First-principles data

According to rev-vdW-DF2, SnPTe3 (space group P21/m) (on the lattice of SnAsTe3) has a mean density of states in a window of roughly ±0.2 eV centred on EF of 0.460 states/eV per atom.

At the GGA-PBEsol level, Ni2SnCuIn2 (space group P-6m2) shows an atomic volume of 16.9 Å^3/atom.

At the optB86b-vdW level, alpha-cristobalite SiO2 (space group P41212) shows an atomic volume of 13.5 Å^3/atom. In experiments on it, the volume is 14.27 Å³/atom (296 K, diffraction).

At the r²SCAN level, KClF6 (space group R-3m) (+1.6% biaxial strain in the (11-20) plane) shows a strain energy of 0.108 meV atom⁻¹ and an average in-plane stress (tensile positive) of 0.648 GPa.

At the LDA level, Fe3SnCd2 (space group P4/mmm) (remark: doubtful: it relaxed to a cell whose proportions differ from the given one's by over 8%) shows a lowest optical-branch frequency at the BZ center (negative for an imaginary mode) of 100.2 cm⁻¹.

At the PET-OMat-S (machine-learned potential) level, K2AgAuS2 (space group P-6m2) (P-6m2 order with 50% unlike pairs) shows a total energy with respect to the P-6m2 configuration with 0% unlike-atom pairs of 4.261 meV atom⁻¹.

At the HISS level, C9H5N (space group P-1) (at 1 GPa) shows a computed bandgap of 4.11 eV.

According to GGA-PBEsol, CaYSeS (space group R3m) has a mean density of states in a window of roughly ±0.2 eV centred on EF of 0.343 states/eV per atom and a mean Fermi speed of 6.337 10⁵ m/s.

According to GFN1-xTB (tight binding), Si9C7 (space group R3m) (at 0.5 GPa) has a mean density of states in a window of roughly ±0.4 eV centred on EF of 0.195 states/eV per atom.

According to HSE06+D3, C3H9ClSi (space group P21/m) (+5.4% shear strain between [001] and [010]) (remark: doubtful) has an orientationally averaged effective hole mass (harmonic average) of 2.327 m0.

At the HSE06 level, NbB2 (space group P63/mmc) (on the lattice of WB2) shows a bulk modulus B0 of 379 GPa.

At the r²SCAN level, SrI2 (space group P63/mmc) shows a ΔEf of -1.88 eV per atom. As measured, SrI2 (Pbca) has a formation enthalpy of -135.5 kcal/mol (298 K).